formula	space group	system	theory	remark	result	observed
CaSiN₂	No. 33	-	HSE06	-	computed least direct gap 4.89 eV	CaSiN2 (Pbca): optical gap = 4.5 eV (at an unstated temperature, by diffuse reflectance)
cuprite Cu₂O	-	-	HSE06	-	computed least direct gap 2.06 eV	band gap = 2.2 eV (cuprite)
Zr₄Ba₄RbN₈F	No. 129	-	HSE06	-	computed least direct gap 2.08 eV	-
GeSe	C2/m	-	HSE06	-	computed least direct gap 1.57 eV; computed band gap with spin-orbit coupling 0.88 eV	GeSe (Pnma): smallest direct gap = 1.15 eV (single crystal, room-temperature absorption), band gap = 1.08 eV (powder, optical reflectance)
Pt₄Co₃O₈Cl₆	No. 147	-	r²SCAN+U+rVV10	-	computed least direct gap 2.12 eV	-
NaKSb₂Se₄	No. 2	-	HSE06	-	computed least direct gap 1.87 eV; computed band gap with spin-orbit coupling 1.69 eV	-
Lu₄B₆O₁₅	No. 146	-	HSE06	-	computed least direct gap 6.66 eV	-
MoInTe₃	No. 6	-	HSE06	-	computed least direct gap 1.22 eV	-
BN	No. 6	no spin	HSE06	-	computed least direct gap 2.48 eV; density 2.19 g/cm³	BN (cubic (β), F-43m): density = 3480 kg/m³; BN (hexagonal (h-BN), P63/mmc): smallest direct gap = 6.4 eV (film, 300 K, photocurrent spectroscopy)
BiTlTe₂	No. 160	-	HSE06+D3	-	computed least direct gap 0.74 eV; density 8.32 g/cm³	BiTlTe2 (rhombohedral, R-3m): density = 8.06 g/cm³ (experimental density)
BiDyO₂Cl₂	No. 99	-	HSE06	4f levels left out	computed least direct gap 4.11 eV	-
ZnGaAlGeN4	Pc	-	HSE06	-	computed least direct gap 3.72 eV; density 5.44 g/cm³; energy above competing phases 4 meV/atom	-